Simulation summary

When VTiCN (P4/mmm) (+1% uniaxial strain along [001]) is calculated with PET-OMAD-S (machine-learned potential), the E_strained − E_unstrained is 1.603 meV atom⁻¹ and the axial stress under uniaxial loading (tensile positive) is 5.460 GPa.
We ran CHGNet 0.3.0+D3(BJ) (machine-learned potential) on rhombohedral AsI₃ (R3̄, no. 148) and found that its volume is 37 Å^3/atom. As measured, it has a volume of 40.19 Å³/atom (diffraction).
When alpha-cristobalite GeO₂ ((001) in-plane biaxial strain of -2.4%) is calculated with PET-MAD-S 1.6 (machine-learned potential), the volume is 14 Å^3/atom. When unstrained GeO2 (P42/mnm) is measured, the volume is 9.20 Å³/atom (diffraction).
We ran PBEsol on tetragonal ordered CeTe₀.₅S₀.₅ (P4/mmm, no. 123) ((100) in-plane biaxial strain of -1%) and found that its c-axis lattice parameter is 5.906 angstrom, its mass density is 6.986 g/cc, its mean nearest-neighbour distance is 2.953 angstrom, its shortest S–neighbor distance in the first coordination shell is 2.953 angstrom, its maximum first-shell S–neighbour separation r_max is 2.975 angstrom and its ε⊥ (normal to the (100) plane) is 0.781 %.
We ran SevenNet-l3i5 (machine-learned potential) on rhombohedral Cr₂Te₃ (R3̄, no. 148) and found that its volume is 25 Å^3/atom. Measurements on Cr2Te3 (P-31c) find a volume of 24.27 Å³/atom (diffraction).
We ran PBEsol on tetragonal MnLi₂F₆ (P4₂/mnm, no. 136) and found that its formation energy per atom is -2.7 eV/atom.
When trigonal Zn₂SrAs₂ (P3̄m1, no. 164) is calculated with r2SCAN, the calculated band gap is 0.8 eV.
When L10 PtCo (P4/mmm, no. 123) (ferromagnetic configuration) is calculated with PBEsol, the a-axis lattice constant is 2.654 angstrom, the c-axis lattice parameter is 3.665 angstrom, the mass density is 16.34 g/cc and the mean nearest-neighbour distance is 2.623 angstrom. In experiments on PtCo (P4/mmm), a = 2.691, c = 3.684 Å (diffraction). In experiments on PtCo (phase not stated), the density is 15.74 g/cm³ (annealed, partially ordered).
We ran PBE on LuScSi2O7 (C2) (+3.6% biaxial strain in the (100) plane, other dimensions held) and found that its calculated band gap is 4.3 eV.
When an isolated sheet of HfWTe₄ is calculated with HSE06, the WF is 5.4 eV.
We ran LDA on Zn5S3Se2 (R3m) (+2.4% uniaxial strain along [1-100], other dimensions held) and found that its mean nearest-neighbour distance is 2.341 angstrom, its shortest Se–neighbor distance in the first coordination shell is 2.395 angstrom and its maximum first-shell Se–neighbour separation r_max is 2.429 angstrom.
When monoclinic Ge₃Sb₂S₃Te₃ (Cm, no. 8) ((100) in-plane biaxial strain of +1.5%) is calculated with PBEsol, the E_strained − E_unstrained is 2.419 meV atom⁻¹ and the average of the two in-plane principal stresses (tension taken as positive) is 1.068 GPa.
We ran HSE06@PBE on monoclinic Li₂GeS₃ (Cc, no. 9) (strained +1.12% in shear between [001] and [010]) and found that its calculated minimum direct energy gap is 3.420 eV.
When rhombohedral SnMgO₃ (R3m, no. 160) is calculated with PBE (remark: doubtful: the cell is unstable against strain in DFT), the elastic modulus C11 is 187.6 GPa, the elastic modulus C12 is 90.86 GPa, the elastic modulus C13 is 53.96 GPa, the elastic modulus C33 is 176.7 GPa and the elastic modulus C44 is -67.02 GPa.
We ran LDA on tetragonal BaO (P4/nmm, no. 129) and found that its harmonic average of the effective mass of holes over crystal directions is 1.610 m_0.
We ran PET-MAD-S 1.6 (machine-learned potential) on orthorhombic Hg₂CdMgSe₄ (Pmm2, no. 25) and found that its G_VRH is 14.01 GPa, its VRH Young's modulus is 38.20 GPa, its Hill-averaged Poisson ratio is 0.364, its isotropic aggregate VP is 3.252 km s⁻¹, its transverse sound velocity vt of the polycrystalline aggregate is 1.505 km s⁻¹ and its θD from the mean sound velocity is 164.9 K.